Calculated properties

DFT (PBEsol) predicts that LaScP (I4/mmm) has a stiffness matrix element C44 of 22.80 GPa, a Poisson's ratio νH in the Hill approximation of 0.323, a speed of sound (longitudinal, polycrystalline) of 4.658 km s⁻¹, a vt (polycrystal) of 2.384 km s⁻¹ and a θD^el of 281.3 K.

DFT (r2SCAN) predicts that Au3NbSe4 (P-43m) has a stiffness matrix element C44 of 13.50 GPa.

When SnO2 (P42/mnm) is measured, the Poisson's ratio is 0.29 (298 K). When SnO2 (cassiterite, P42/mnm) is measured, the transverse speed of sound is 3.4 km/s (mean value for mineral). When SnO2 (rutile, P42/mnm) is measured, the longitudinal speed of sound is 7.02 km/s and the Debye temperature is 563 K. SevenNet-l3i5 (machine-learned potential) predicts that SnO2 (P3_221) has a stiffness matrix element C44 of 6.80 GPa, a Poisson's ratio νH in the Hill approximation of 0.303, a speed of sound (longitudinal, polycrystalline) of 2.303 km s⁻¹, a vt (polycrystal) of 1.225 km s⁻¹ and a θD^el of 155.4 K.

MACE-MPA-0 (machine-learned potential) predicts that HfSiZr2O8 (I-42m) has a stiffness matrix element C44 of 3.66 GPa.

PET-OMat-S (machine-learned potential) predicts that RuCuNb2 (P4/mmm) has a stiffness matrix element C44 of 87.22 GPa, a Poisson's ratio νH in the Hill approximation of 0.365, a speed of sound (longitudinal, polycrystalline) of 5.332 km s⁻¹, a vt (polycrystal) of 2.455 km s⁻¹ and a θD^el of 328.9 K.

PET-OMAD-S (machine-learned potential) predicts that AlBN2 (P3m1) has a stiffness matrix element C44 of 123.3 GPa.

PBEsol+D3(BJ) predicts that MgGeN2 (P3m1) has a stiffness matrix element C44 of 50.38 GPa.

SevenNet-l3i5 (machine-learned potential) predicts that Ni2Cu3Al5 (P4/mmm) (remark: doubtful: it relaxed to a cell whose proportions differ from the given one's by over 8%) has a stiffness matrix element C44 of 39.79 GPa.

PET-OMAD-S (machine-learned potential) gives TiTa5C6 (P-3m1) a stiffness matrix element C44 of 207.6 GPa, a Poisson's ratio νH in the Hill approximation of 0.268, a speed of sound (longitudinal, polycrystalline) of 6.206 km s⁻¹, a vt (polycrystal) of 3.494 km s⁻¹ and a θD^el of 523.9 K.

Experimentally, InSb (F-43m) has a Poisson's ratio of 0.298 (isotropic average of measured elastic constants), a longitudinal speed of sound of 3.59 km/s (293 K) and a transverse speed of sound of 1.91 km/s (293 K). Experimentally, InSb (zinc blende, F-43m) has a microindentation hardness of 225 kgf/mm², or 2.21 GPa (20 g load, PMT-3 microhardness tester). Experimentally, InSb (zincblende, F-43m) has a Debye temperature of 200 K (0 K). SevenNet-0 (machine-learned potential) predicts that wurtzite InSb has a stiffness matrix element C44 of 11.37 GPa, a Poisson's ratio νH in the Hill approximation of 0.346, an empirically estimated Vickers hardness of 1.931 GPa, a speed of sound (longitudinal, polycrystalline) of 3.177 km s⁻¹, a vt (polycrystal) of 1.543 km s⁻¹ and a θD^el of 155.5 K.

SevenNet-0 (machine-learned potential) gives Hf2P (P-62m) a stiffness matrix element C44 of 67.04 GPa, a Poisson's ratio νH in the Hill approximation of 0.339, a speed of sound (longitudinal, polycrystalline) of 4.250 km s⁻¹, a vt (polycrystal) of 2.098 km s⁻¹ and a θD^el of 267.4 K.

PET-OMat-S (machine-learned potential) gives MnZnS2 (P-3m1) (remark: not the ground state) a stiffness matrix element C44 of 7.74 GPa, a Poisson's ratio νH in the Hill approximation of 0.408, a speed of sound (longitudinal, polycrystalline) of 4.684 km s⁻¹, a vt (polycrystal) of 1.847 km s⁻¹ and a θD^el of 241.5 K.

Stillinger-Weber (force field) gives ordered Cd0.875Zn0.125S0.5Te0.5 (R3m) a stiffness matrix element C44 of 24.35 GPa.

PET-OMat-S (machine-learned potential) predicts that ordered Ta0.5Nb0.5Te4 (P422) has a stiffness matrix element C44 of 8.73 GPa.

DFT (r2SCAN) gives TaTe4 (P4/mcc) (remark: doubtful: differences from other cells or methods may come from unequal k-meshes, smearings or other settings) a stiffness matrix element C44 of 14.36 GPa.

SevenNet-l3i5+D3(BJ) (machine-learned potential) gives ordered In0.5Ga0.5BN2 (P-42m) a stiffness matrix element C44 of 112.2 GPa.

PET-MAD-S 1.6 (machine-learned potential) gives Sn3S2Se (P-3m1) (on the lattice of Pb3S2Se) a stiffness matrix element C44 of 29.69 GPa, a Poisson's ratio νH in the Hill approximation of 0.245, a speed of sound (longitudinal, polycrystalline) of 3.756 km s⁻¹, a vt (polycrystal) of 2.184 km s⁻¹ and a θD^el of 238.5 K.

MACE-MPA-0 (machine-learned potential) gives SrPbNb2O6 (P4/mmm) a stiffness matrix element C44 of 37.90 GPa.

MACE-MPA-0 (machine-learned potential) predicts that Si3Ge (P-4m2) has a stiffness matrix element C44 of 59.33 GPa, a Poisson's ratio νH in the Hill approximation of 0.260, an empirically estimated Vickers hardness of 6.898 GPa, a speed of sound (longitudinal, polycrystalline) of 6.750 km s⁻¹, a vt (polycrystal) of 3.844 km s⁻¹ and a θD^el of 460.6 K.

MACE-MPA-0 (machine-learned potential) predicts that Sc2PbSnO6 (R-3) has a stiffness matrix element C44 of 44.49 GPa, a Poisson's ratio νH in the Hill approximation of 0.312, a speed of sound (longitudinal, polycrystalline) of 5.891 km s⁻¹, a vt (polycrystal) of 3.078 km s⁻¹ and a θD^el of 418.9 K.

MACE-MPA-0+D3(BJ) (machine-learned potential) predicts that ordered In0.5Ga0.5AlO3 (R3) has a stiffness matrix element C44 of 89.84 GPa, a Poisson's ratio νH in the Hill approximation of 0.291, a speed of sound (longitudinal, polycrystalline) of 7.793 km s⁻¹, a vt (polycrystal) of 4.232 km s⁻¹ and a θD^el of 655.4 K.

PET-OMat-S (machine-learned potential) predicts that FeAl2 (I4/mmm) (on the lattice of RuAl2) has a stiffness matrix element C44 of 112.9 GPa, a Poisson's ratio νH in the Hill approximation of 0.193, a speed of sound (longitudinal, polycrystalline) of 6.256 km s⁻¹, a vt (polycrystal) of 3.861 km s⁻¹ and a θD^el of 526.0 K.

PET-OMat-S (machine-learned potential) gives WGe (P-6m2) a stiffness matrix element C44 of 163.9 GPa, a Poisson's ratio νH in the Hill approximation of 0.332, a speed of sound (longitudinal, polycrystalline) of 4.821 km s⁻¹, a vt (polycrystal) of 2.419 km s⁻¹ and a θD^el of 321.0 K.

PET-OMat-S (machine-learned potential) predicts that CrNbCN (R3m) has a stiffness matrix element C44 of 29.48 GPa, a Poisson's ratio νH in the Hill approximation of 0.373, a speed of sound (longitudinal, polycrystalline) of 7.077 km s⁻¹, a vt (polycrystal) of 3.185 km s⁻¹ and a θD^el of 494.2 K.